DFT results

## VRh2 [Cmcm]
DFT-r2SCAN results
formation energy per atom: -0.4 eV per atom

## KPd2In3 [Cmcm]
r2SCAN with the coupling to phonons results
electronic heat capacity coefficient calculated with r2SCAN, after any correction for spin-orbit interaction: 8.03 mJ/(mol K²)

## Pd5SbP [P4/mmm]
DFT-r2SCAN results
formation energy per atom: -0.5 eV per atom

## CaTe3O8 [P42/m]
DFT-r2SCAN results
ρ: 5.93 g/cm3
energy above the convex hull of competing phases: 20 meV/atom
E_coh per atom: 4.15 eV per atom
measured: CaTe3O8 (carlfriesite, C2/c): density 5.699 g/cm³ (calculated from cell, X-ray)

## Fe5Ir [Cmmm], (021) surface
DFT-r2SCAN results
work function φ: 4.0 eV

## ZnAl10O16 [R3m]
DFT-HSE06 results
calculated bandgap energy: 6.4 eV

## face-centered cubic Sm
DFT-r2SCAN results
absolute ratio of negative- to positive-Grüneisen mode contributions to thermal expansion at 300 K, calculated with r²SCAN: 8 %
direction-averaged CLTE at 300 K (full QHA with r2SCAN): 8.0 ppm/°C
measured: Sm (R-3m): linear thermal expansion coefficient 12.7 10⁻⁶/K (polycrystal, 295 K, CRC Handbook value)

## Hg3SeS2 [Imm2]
DFT-HSE06 results
net spin moment: 0.0 Bohr magnetons per atom